First-principles data

In₇PAs₆ (R3m), at 6 GPa / DFT-r2SCAN / unit-cell edge length a 4.181 Å / length of lattice vector c 71.68 Å / crystallographic density Dx 5.896 g/cm³ / average nearest-neighbor distance ⟨dNN⟩ 2.554 Å / shortest center-to-vertex distance in the As coordination polyhedron 2.565 Å / distance from As to its farthest first-shell neighbor 2.574 Å
calcium pyrovanadate (P1̄), -1.5% uniaxial strain along [010] / DFT-r2SCAN / unit-cell edge length a 6.666 Å / lattice constant b 6.840 Å / length of lattice vector c 7.027 Å / crystallographic density Dx 3.418 g/cm³ / average nearest-neighbor distance ⟨dNN⟩ 1.815 Å / shortest center-to-vertex distance in the V coordination polyhedron 1.649 Å [experiment: Ca2V2O7 (P-1): a = 6.667, b = 6.92, c = 7.016 Å (X-ray diffraction, on the paper's own axes)]
Ba₂SrCaSe₄ (P2/m) / DFT-r2SCAN / unit-cell edge length a 7.805 Å / lattice constant b 4.507 Å / length of lattice vector c 7.829 Å / crystallographic density Dx 4.591 g/cm³ / average nearest-neighbor distance ⟨dNN⟩ 3.136 Å / interaxial angle β in the conventional cell 109.4 °
zinc-blende beryllium selenide (F4̄3m) / DFT-r2SCAN / unit-cell edge length a 5.162 Å / crystallographic density Dx 4.248 g/cm³ / average nearest-neighbor distance ⟨dNN⟩ 2.235 Å / shortest center-to-vertex distance in the Be coordination polyhedron 2.235 Å / distance from Be to its farthest first-shell neighbor 2.235 Å [experiment: a = 5.139 Å (sphalerite, 298 K), density 4.315 g/cm³ (sphalerite)]
ZnAl2SeTe3 (P1), -1.5% uniaxial strain along [001] / DFT-r2SCAN / unit-cell edge length a 5.962 Å / lattice constant b 5.956 Å / length of lattice vector c 7.036 Å / crystallographic density Dx 4.732 g/cm³ / average nearest-neighbor distance ⟨dNN⟩ 2.517 Å / shortest center-to-vertex distance in the Te coordination polyhedron 2.613 Å
BaCuAlSi₂ (I4̄m2) / DFT-r2SCAN / unit-cell edge length a 4.392 Å / length of lattice vector c 10.29 Å / crystallographic density Dx 4.754 g/cm³ / average nearest-neighbor distance ⟨dNN⟩ 2.699 Å
half-Heusler ScPtSb (F-43m) / DFT-r2SCAN / unit-cell edge length a 6.357 Å / crystallographic density Dx 9.357 g/cm³ / average nearest-neighbor distance ⟨dNN⟩ 2.752 Å / mean bond length at the Pt site for 8-fold coordination 2.752 Å [experiment: a = 6.312 Å (powder)]
epsilon-tantalum(III) nitride (P6̄2m), at 4 GPa / DFT-r2SCAN / unit-cell edge length a 5.179 Å / length of lattice vector c 2.899 Å / crystallographic density Dx 14.42 g/cm³ / average nearest-neighbor distance ⟨dNN⟩ 2.075 Å / shortest center-to-vertex distance in the Ta coordination polyhedron 2.034 Å / distance from Ta to its farthest first-shell neighbor 2.155 Å [experiment: TaN (hexagonal, P-62m) at ambient pressure: density 14.1 g/cm³ (directly measured, not X-ray density); TaN (ε, hexagonal, P-62m) at ambient pressure: a = 5.191, c = 2.906 Å]
Ti₃WPd₂ (Cmmm) / DFT-r2SCAN / unit-cell edge length a 4.427 Å / lattice constant b 13.15 Å / length of lattice vector c 3.215 Å / crystallographic density Dx 9.585 g/cm³ / average nearest-neighbor distance ⟨dNN⟩ 2.695 Å / shortest center-to-vertex distance in the Pd coordination polyhedron 2.739 Å
CaMgTl₂BrCl₅ (P1), at 3 GPa / DFT-PBEsol / unit-cell edge length a 6.830 Å / lattice constant b 6.830 Å / length of lattice vector c 7.156 Å / crystallographic density Dx 4.922 g/cm³ / average nearest-neighbor distance ⟨dNN⟩ 2.608 Å / shortest center-to-vertex distance in the Ca coordination polyhedron 2.609 Å
1T-TaTe2 (P-3m1) / rVV10 / unit-cell edge length a 3.752 Å / length of lattice vector c 6.929 Å / crystallographic density Dx 8.574 g/cm³ / average nearest-neighbor distance ⟨dNN⟩ 2.834 Å [experiment: TaTe2 (P-3m1): a = 3.7 Å (film, 1 layer, RHEED at room temperature); TaTe2 (phase not stated): density 9.4 g/cm³ (monoclinic)]
In2BiSbSe4Te2 (Cm) / r2SCAN+D3(BJ) / unit-cell edge length a 21.00 Å / lattice constant b 4.087 Å / length of lattice vector c 7.075 Å / crystallographic density Dx 6.571 g/cm³ / average nearest-neighbor distance ⟨dNN⟩ 2.832 Å / interaxial angle β in the conventional cell 109.6 °